Simulation summary

rhombohedral sodium lithium tantalum oxide NaLiTa₂O₆ (space group R3, No. 146), neutral antisite Li on the Na sublattice, supercell of 40 atoms | GGA-PBEsol | average outward relaxation of the first-neighbor shell around the defect: -0.075 Å | maximum atomic displacement in the host lattice: 0.133 Å
trigonal Mg₃ICl₅ (space group P31m, No. 157), ultrathin sheet, 2L | rev-vdW-DF2 | IP: 7.3 eV
hexagonal cesium nickel trichloride (space group P6₃/mmc, No. 194) | LDA | highest spin moment of any atom: 1.405 Bohr magnetons [expt.: ordered moment 1.1 μB (for Ni, neutron diffraction)]
Ge2SeTe (space group Cm), (010) surface, 4.0 Å film | r²SCAN | mean NN distance: 2.591 Å | film thickness t from the outermost nuclear positions: 1.915 Å | minimum nearest-neighbour distance: 2.538 Å